## Co2Bi3O7 (Cmc21)
PBE+U results
length of lattice vector a: 20.24 Å
b lattice parameter: 5.677 Å
cell length c: 5.697 Å

## Sr3Ru2O5Br2 (I4/mmm, No. 139)
PBEsol results
length of lattice vector a: 3.963 Å
cell length c: 25.61 Å
theoretical density: 5.819 g/cm3
average distance from each atom to its closest neighbor: 2.333 Å
shortest Sr–X distance (X in the first shell): 2.525 Å
distance from Sr to its farthest first-shell neighbor: 2.950 Å

## CoAgAl (P3m1), +0.8% biaxial strain in the (0001) plane
PBE results
length of lattice vector a: 2.828 Å
cell length c: 6.349 Å
theoretical density: 7.320 g/cm3
average distance from each atom to its closest neighbor: 2.544 Å
shortest Ag–X distance (X in the first shell): 2.769 Å
distance from Ag to its farthest first-shell neighbor: 2.829 Å

## Cu2V3BiO8 (P-1)
PBE+U results
length of lattice vector a: 5.997 Å
b lattice parameter: 6.481 Å
cell length c: 8.767 Å

## Sc2InGaO6 (R3, No. 146), +0.5% biaxial strain parallel to (0001)
PBE results
length of lattice vector a: 5.360 Å
cell length c: 14.26 Å
theoretical density: 5.203 g/cm3
average distance from each atom to its closest neighbor: 2.043 Å
shortest Sc–X distance (X in the first shell): 2.066 Å
distance from Sc to its farthest first-shell neighbor: 2.208 Å

## AlSe, 2D slab
r2SCAN results
length of lattice vector a: 3.764 Å
b lattice parameter: 9.980 Å
average distance from each atom to its closest neighbor: 2.452 Å
height difference Δz between the highest and lowest atoms: 3.180 Å
shortest Se–X distance (X in the first shell): 2.452 Å
distance from Se to its farthest first-shell neighbor: 2.479 Å

## GeSc2Se2Te2 (C2, No. 5), ordered Imm2 structure
PBEsol results
length of lattice vector a: 7.986 Å
b lattice parameter: 11.14 Å
cell length c: 5.602 Å
theoretical density: 5.384 g/cm3
average distance from each atom to its closest neighbor: 2.693 Å

## CePt2Si2 (P4/nmm, No. 129)
PBEsol results
length of lattice vector a: 4.204 Å
cell length c: 9.755 Å
theoretical density: 11.29 g/cm3
average distance from each atom to its closest neighbor: 2.572 Å
experimental value: a = 4.25, c = 9.8 Å (powder)

## VTaSi2 (Pmmm, No. 47), at 10 GPa
LDA results
length of lattice vector a: 3.302 Å
b lattice parameter: 3.736 Å
cell length c: 4.281 Å
theoretical density: 9.058 g/cm3
average distance from each atom to its closest neighbor: 2.493 Å
shortest V–X distance (X in the first shell): 2.493 Å

## La2YLuO6 (P3m1, No. 156)
PBE results
length of lattice vector a: 3.798 Å
cell length c: 12.06 Å
theoretical density: 7.029 g/cm3
average distance from each atom to its closest neighbor: 2.316 Å

## NbV2Si6 (C222), at 6 GPa
PBEsol results
length of lattice vector a: 4.598 Å
b lattice parameter: 7.900 Å
cell length c: 6.357 Å
theoretical density: 5.226 g/cm3
average distance from each atom to its closest neighbor: 2.470 Å
shortest V–X distance (X in the first shell): 2.468 Å

## Si2GeO6 (C222, No. 21)
PBEsol results
length of lattice vector a: 5.143 Å
b lattice parameter: 9.045 Å
cell length c: 5.667 Å
theoretical density: 2.832 g/cm3
average distance from each atom to its closest neighbor: 1.630 Å
shortest O–X distance (X in the first shell): 1.615 Å

## GdFePt (Imma), +1.2% biaxial strain in the (001) plane
PBE results
length of lattice vector a: 5.148 Å
b lattice parameter: 5.638 Å
cell length c: 7.496 Å
theoretical density: 12.46 g/cm3
average distance from each atom to its closest neighbor: 2.768 Å
shortest Gd–X distance (X in the first shell): 3.056 Å

## Ba2SrTi3O9 (Cmmm), +1.2% uniaxial strain along [100]
r2SCAN results
length of lattice vector a: 5.686 Å
b lattice parameter: 16.80 Å
cell length c: 3.955 Å
theoretical density: 5.711 g/cm3
average distance from each atom to its closest neighbor: 2.145 Å
shortest Ti–X distance (X in the first shell): 1.978 Å

## ZnCdGeSiO6 (R3, No. 146)
r2SCAN results
length of lattice vector a: 4.953 Å
cell length c: 14.42 Å
theoretical density: 6.091 g/cm3
average distance from each atom to its closest neighbor: 1.866 Å
shortest Ge–X distance (X in the first shell): 1.855 Å
distance from Ge to its farthest first-shell neighbor: 1.960 Å

## CsTlTiF6 (P3m1, No. 156), under uniaxial strain of -1% in the [11-20] direction
PBEsol results
length of lattice vector a: 6.022 Å
cell length c: 5.143 Å
theoretical density: 5.169 g/cm3
average distance from each atom to its closest neighbor: 2.110 Å
shortest Tl–X distance (X in the first shell): 2.813 Å
distance from Tl to its farthest first-shell neighbor: 3.048 Å

## defect chalcopyrite ZnGa2Se4 (I-4)
PBEsol results
length of lattice vector a: 5.505 Å
cell length c: 10.87 Å
theoretical density: 5.252 g/cm3
average distance from each atom to its closest neighbor: 2.427 Å
shortest Se–X distance (X in the first shell): 2.422 Å
distance from Se to its farthest first-shell neighbor: 2.453 Å
experimental value: a = 5.496, c = 10.99 Å (defect chalcopyrite, 298 K, structure assignment uncertain), density 5.21 g/cm³ (defect chalcopyrite, structure uncertain)

## GdNi3Sn6 (Pmmn, No. 59)
PBE+U results
length of lattice vector a: 4.157 Å
b lattice parameter: 7.879 Å
cell length c: 12.79 Å

## Sn5Ge3O8 (Cm), at 1.5 GPa
rev-vdW-DF2 results
length of lattice vector a: 4.877 Å
b lattice parameter: 4.651 Å
cell length c: 22.60 Å
theoretical density: 6.086 g/cm3
average distance from each atom to its closest neighbor: 2.030 Å
shortest O–X distance (X in the first shell): 1.923 Å

## Ba3GeO5 (I4/mcm, No. 140), +0.5% biaxial strain parallel to (001)
PBE results
length of lattice vector a: 7.447 Å
cell length c: 11.69 Å
theoretical density: 5.784 g/cm3
average distance from each atom to its closest neighbor: 2.208 Å
shortest Ba–X distance (X in the first shell): 2.655 Å
distance from Ba to its farthest first-shell neighbor: 3.099 Å
experimental value: unstrained Ba3GeO5 (tetragonal): density 5.79 g/cm³

## Co4Hf4Si7 (I4/mmm, No. 139)
PBEsol results
length of lattice vector a: 12.74 Å
cell length c: 4.988 Å
theoretical density: 9.405 g/cm3
average distance from each atom to its closest neighbor: 2.448 Å
shortest Hf–X distance (X in the first shell): 2.685 Å
distance from Hf to its farthest first-shell neighbor: 3.504 Å
experimental value: a = 12.73, c = 5.02 Å (Co4Zr4Ge7 type)

## Pb5SSeTe3 (I4mm, No. 107)
PBE results
length of lattice vector a: 4.538 Å
cell length c: 31.96 Å
theoretical density: 7.720 g/cm3
average distance from each atom to its closest neighbor: 3.082 Å

## Pb2ZrHfO6 (Pmm2, No. 25), under uniaxial strain of -1.6% in the [001] direction
PBE results
length of lattice vector a: 4.174 Å
b lattice parameter: 8.352 Å
cell length c: 4.197 Å
theoretical density: 8.854 g/cm3
average distance from each atom to its closest neighbor: 2.154 Å
shortest O–X distance (X in the first shell): 1.987 Å

## ordered Sn0.5Ge0.3Si0.2 (Cm, No. 8)
PBE results
length of lattice vector a: 14.38 Å
b lattice parameter: 4.347 Å
cell length c: 10.63 Å
theoretical density: 4.970 g/cm3
average distance from each atom to its closest neighbor: 2.594 Å
conventional unit-cell parameter β: 119.3 deg

## YSc3InN5 (Cm, No. 8)
PBEsol results
length of lattice vector a: 10.78 Å
b lattice parameter: 3.256 Å
cell length c: 7.929 Å
theoretical density: 5.605 g/cm3
average distance from each atom to its closest neighbor: 2.244 Å
conventional unit-cell parameter β: 119.5 deg

## RuCo3GeSi3 (R3, No. 146), -1.5% biaxial strain parallel to (0001)
PBEsol results
length of lattice vector a: 6.258 Å
cell length c: 8.033 Å
theoretical density: 7.949 g/cm3
average distance from each atom to its closest neighbor: 2.319 Å
shortest Si–X distance (X in the first shell): 2.306 Å
distance from Si to its farthest first-shell neighbor: 2.883 Å

## δ-MoN (P6_3mc, No. 186), under uniaxial strain of -1% in the [0001] direction
r2SCAN results
length of lattice vector a: 5.753 Å
cell length c: 5.585 Å
theoretical density: 9.123 g/cm3
average distance from each atom to its closest neighbor: 2.138 Å
shortest Mo–X distance (X in the first shell): 2.127 Å
distance from Mo to its farthest first-shell neighbor: 2.210 Å
experimental value: unstrained MoN (hexagonal, N superlattice, P63mc): a = 5.725, c = 5.608 Å; unstrained MoN (phase not stated): density 9180 kg/m³

## ordered Hf0.5Ti0.5O (R-3m, No. 166)
PBEsol results
length of lattice vector a: 2.894 Å
cell length c: 17.29 Å
theoretical density: 10.26 g/cm3
average distance from each atom to its closest neighbor: 2.174 Å
shortest Ti–X distance (X in the first shell): 2.139 Å
distance from Ti to its farthest first-shell neighbor: 2.139 Å

## double perovskite Lu2CoMnO6
PBE+U results
length of lattice vector a: 5.185 Å
b lattice parameter: 5.556 Å
cell length c: 9.075 Å
conventional unit-cell parameter β: 124.2 deg
experimental value: a = 5.16, b = 5.542 Å (295 K, neutron powder diffraction, on the paper's own axes)

## Ca3Ni4Bi8 (Pbam, No. 55)
PBE results
length of lattice vector a: 10.82 Å
b lattice parameter: 17.02 Å
cell length c: 4.047 Å

## CdHgO2 (P4/mmm), +3% biaxial strain in the (001) plane
PBE results
length of lattice vector a: 3.546 Å
cell length c: 4.675 Å
theoretical density: 9.742 g/cm3
average distance from each atom to its closest neighbor: 2.338 Å
shortest Cd–X distance (X in the first shell): 2.338 Å
distance from Cd to its farthest first-shell neighbor: 2.508 Å

## ordered Cd0.8Hg0.2S (P3m1, No. 156)
PBEsol results
length of lattice vector a: 4.138 Å
cell length c: 33.66 Å
theoretical density: 5.392 g/cm3
average distance from each atom to its closest neighbor: 2.529 Å
experimental value: Cd0.8Hg0.2S (phase not stated): density 5.492 g/cm³ (orthorhombic, X-ray density from lattice parameters)